DFT results

When zinc-blende BP (F-43m) (+2.4% biaxial strain in the (001) plane) is calculated with GGA-PBEsol, the V/N is 12.0 Å³/atom. Experiment gives unstrained BP (F-43m) a volume of 11.68 Å³/atom (diffraction).
When beta-HgS (F-43m) is calculated with Stillinger-Weber (force field), the V/N is 25.1 Å³/atom. In the lab, it shows a volume of 25.05 Å³/atom (diffraction).
When ScAlN2 (P-4m2) ((001) plane strained biaxially by -1%) is calculated with DFT-LDA, the V/N is 11.9 Å³/atom.
When wurtzite InN (P63mc) is calculated with GGA-PBE, the V/N is 16.0 Å³/atom. As measured, InN (P63mc) has a volume of 15.39 Å³/atom (diffraction).
We ran PET-OMat-S (machine-learned potential) on NaLi2Sb (Fm-3m) and found that its V/N is 19.9 Å³/atom.
We ran r2SCAN+D4 on rock-salt BaSe (Fm-3m) ((001) plane strained biaxially by -1%) and found that its V/N is 35.7 Å³/atom. In the lab, unstrained BaSe (Fm-3m) shows a volume of 35.94 Å³/atom (diffraction).
We ran GGA-PBEsol on hexagonal MgB2 and found that its V/N is 9.5 Å³/atom. Experiment gives it a volume of 9.68 Å³/atom (diffraction).
When Sc2Al (P63/mmc) is calculated with r²SCAN, the V/N is 21.3 Å³/atom.
When Ga3NP2 (P3m1) is calculated with GGA-PBEsol, the V/N is 17.1 Å³/atom.
When CdZn3S4 (Cm) is calculated with DFT-LDA, the V/N is 19.7 Å³/atom.
We ran PET-OMat-S (machine-learned potential) on GaAlN2 (P4/mmm) and found that its V/N is 9.1 Å³/atom.
When BaAu2 (P6/mmm) ((10-10) plane strained biaxially by -0.5%) is calculated with r²SCAN, the V/N is 28.3 Å³/atom. In the lab, unstrained BaAu2 (P6/mmm) shows a volume of 27.44 Å³/atom (diffraction).
When LiAsF6 (R-3) is calculated with GGA-PBEsol (remark: doubtful), the V/N is 12.0 Å³/atom.
When SrGaGeH (P3m1) is calculated with r²SCAN, the V/N is 19.2 Å³/atom.
We ran vdW-DF-C09 on Ca3GeN (Pm-3m) and found that its V/N is 21.6 Å³/atom. Measurements on it find a volume of 21.53 Å³/atom (diffraction).
We ran PET-MAD-S 1.6 (machine-learned potential) on B2 ScAg (Pm-3m) (at 5 GPa) and found that its V/N is 18.9 Å³/atom. Experiment gives ScAg (Pm-3m) at ambient pressure a volume of 19.86 Å³/atom (diffraction).
When hcp Li (uniaxial strain ε = -1.5% along [0001]) is calculated with r²SCAN, the V/N is 20.8 Å³/atom. Experimentally, unstrained Li (P63/mmc) has a volume of 21.34 Å³/atom (78 K, diffraction).
We ran GGA-PBEsol on W2Mo (P-3m1) and found that its V/N is 15.6 Å³/atom.
When H2CdO2 (P-3m1) is calculated with PBE+D3(BJ), the V/N is 10.1 Å³/atom. When H2CdO2 (Cm) is measured, the volume is 9.85 Å³/atom (diffraction).
We ran MACE-MPA-0 (machine-learned potential) on TiWCN (P4/mmm) and found that its V/N is 9.9 Å³/atom.
When VCr (Pm-3m) is calculated with SCAN, the V/N is 12.0 Å³/atom.
We ran SevenNet-0 (machine-learned potential) on ScAl2N3 (I-4m2) (uniaxial strain ε = -1% along [110]) and found that its V/N is 11.9 Å³/atom.
We ran GGA-PBEsol on GaAlAs2 (P3m1) and found that its V/N is 23.0 Å³/atom.
We ran PET-MAD-S 1.6 (machine-learned potential) on Mg2SiO4 (Fd-3m) (at 7.5 GPa) and found that its V/N is 9.0 Å³/atom. As measured, Mg2SiO4 (Fd-3m) at ambient pressure has a volume of 9.36 Å³/atom (diffraction).
When blue gold (AuIn2) is calculated with r²SCAN, the V/N is 23.6 Å³/atom. When AuIn2 (Fm-3m) is measured, the volume is 22.91 Å³/atom (diffraction).
When cubic CsGeBr3 is calculated with GGA-PBEsol (remark: doubtful), the V/N is 32.6 Å³/atom.
When Li2CN2 (I4/mmm) (-1% uniaxial strain along [001]) is calculated with PET-OMAD-S (machine-learned potential), the V/N is 11.6 Å³/atom. When unstrained Li2CN2 (I4/mmm) is measured, the volume is 11.78 Å³/atom (diffraction).
We ran GGA-PBE on TaMoN2 (Pmm2) and found that its V/N is 10.5 Å³/atom.
We ran GGA-PBE on rock-salt ZrC (Fm-3m) and found that its V/N is 13.1 Å³/atom. In the lab, it shows a volume of 12.98 Å³/atom (298 K, diffraction).
We ran GGA-PBE on SrCaS2 (P4/mmm) and found that its V/N is 25.9 Å³/atom.
We ran MACE-MPA-0 (machine-learned potential) on GaBAs2 (P-4m2) ((001) plane strained biaxially by -1.2%) and found that its V/N is 18.3 Å³/atom.
We ran GGA-PBEsol on C40 MoSi2 and found that its V/N is 13.2 Å³/atom. As measured, MoSi2 (I4/mmm) has a volume of 13.42 Å³/atom (diffraction).